Calculated properties

Compound  Symmetry  Functional  Result  observed
FeCr2O4  Fd-3m, No. 227  B3LYP  lattice constant a 8.439 Å  a = 8.379 Å (chromite)
orthorhombic LuFeO3  Pnma, No. 62  r2SCAN  lattice constant a 5.564 Å; lattice constant b 7.556 Å; lattice constant c 5.195 Å  a = 5.215, b = 5.554, c = 7.564 Å (orthorhombic perovskite, Pbnm setting, powder XRD, on the paper's own axes)
Na2SrGeS4  R3c  HSE06  lattice constant a 23.770 Å; lattice constant c 6.962 Å  a = 23.543, c = 6.946 Å (296 K, diffraction)
pyrite-type MnTe2  Pa-3  B3LYP  lattice constant a 7.137 Å  a = 6.957 Å (cubic)
perovskite KMgF3  -  LAK  lattice constant a 3.964 Å  a = 3.973 Å (perovskite, pseudocubic one-formula cell)
Sc5Sn3  P63/mcm  B3LYP  lattice constant a 8.456 Å; lattice constant c 6.165 Å  a = 8.35, c = 6.055 Å (diffraction)
BiVO2(SeO3)2  P21/c  revTPSS  lattice constant a 6.868 Å; lattice constant b 7.169 Å; lattice constant c 27.247 Å; cell angle β 90.47 degrees  -
La2MgTiO6  P21/c, No. 14  r2SCAN  lattice constant a 5.558 Å; lattice constant b 5.588 Å; lattice constant c 9.624 Å; cell angle β 125.19 degrees  a = 5.564 Å (powder XRD, on the paper's own axes)